DFT results

YSc₃AlN₅ (R3m)
functional: MACE-MPA-0 (machine-learned potential)
bulk modulus: 192 GPa

InTe (P63/mmc), on the lattice of InSe
functional: PBE+D3(BJ)
bulk modulus: 59 GPa
measured: InTe (I4/mcm): bulk modulus 28.7 GPa (high-pressure diffraction)

Ba₂InSbO₆ (P4/mmm)
functional: DFT-PBEsol
bulk modulus: 136 GPa

Mn2PtPd (Pmmm)
functional: PET-OMat-S (machine-learned potential)
remark: doubtful: it relaxed to a cell whose proportions differ from the given one's by over 8%
bulk modulus: 121 GPa

V3AlC2 (P63/mmc)
functional: MACE-MPA-0 (machine-learned potential)
bulk modulus: 232 GPa

PtAl₂ (Fm-3m), lattice parameters set to PtIn₂ values
functional: DFT-PBEsol
bulk modulus: 39 GPa

CsCl-type CsI (Pm-3m)
functional: DFT-PBE
bulk modulus: 10 GPa
measured: bulk modulus 12.4 GPa (298 K, adiabatic)

RuGe (Pm-3m)
functional: PET-OMat-S (machine-learned potential)
bulk modulus: 201 GPa